Computed values

OsAsTe in No. 14 by DFT (r2SCAN) -> bulk modulus K 145 GPa
VSiAs in P4/nmm by DFT (r2SCAN) -> bulk modulus K 158 GPa
MoHfBa2O6 in No. 123 by r²SCAN+U -> bulk modulus K 174 GPa
Ti2Ac2As2O3 in No. 139 by DFT (r2SCAN) -> bulk modulus K 91 GPa
delafossite CuTaN2 in R-3m, no spin by DFT (r2SCAN) -> bulk modulus K 220 GPa
NiNa2O2 in No. 71 by r²SCAN+rVV10 -> bulk modulus K 85 GPa
AlAuMg in No. 216 by DFT (r2SCAN) -> bulk modulus K 85 GPa
NaRbO in No. 129 by DFT (PBE) -> bulk modulus K 33 GPa
NaLi2NbO4 in Pmn21 by DFT (r2SCAN) -> bulk modulus K 55 GPa
Ba2RhIr2B2 in C2/m by DFT (r2SCAN) -> bulk modulus K 127 GPa
Hg3Cs2Te4 in No. 72 by r²SCAN+rVV10 -> bulk modulus K 21 GPa
LiGeBO4 in I-4 by DFT (r2SCAN) -> bulk modulus K 98 GPa
In8RhCe2 in No. 123 by DFT (r2SCAN) -> bulk modulus K 66 GPa; vs lab value: bulk modulus 71.4 GPa (tetragonal Ho2CoGa8 type, powder, 295 K, high-pressure x-ray diffraction)
RbAuI2 in I-42m by r²SCAN+rVV10 -> bulk modulus K 13 GPa
OsHf6Sb2 in No. 189 by DFT (r2SCAN) -> bulk modulus K 135 GPa
MgZrF6 in Fm-3m by DFT (PBE) -> bulk modulus K 73 GPa
CrTmTeO6 in No. 163 by r²SCAN+rVV10 -> bulk modulus K 176 GPa
Bi2MgSrCs2 in No. 11 by r²SCAN+rVV10 -> bulk modulus K 17 GPa
ilmenite BiNaO3 in No. 148 by DFT (r2SCAN) -> bulk modulus K 68 GPa
Ga3RuNi2Y3 in No. 189 by DFT (r2SCAN) -> bulk modulus K 106 GPa
linzhiite (FeSi2) by DFT (r2SCAN) -> bulk modulus K 197 GPa; vs lab value: bulk modulus 182 GPa (α)
α-GaLiO2 by DFT (PBE) -> bulk modulus K 124 GPa
Cr in Im-3m by DFT (r2SCAN) -> bulk modulus K 108 GPa; vs lab value: bulk modulus 160.2 GPa
PbGeO3 in No. 148 by r²SCAN+rVV10 -> bulk modulus K 47 GPa; vs lab value: PbGeO3 (Pm-3m): bulk modulus 196 GPa (powder, Birch-Murnaghan fit to diamond-anvil-cell P-V data)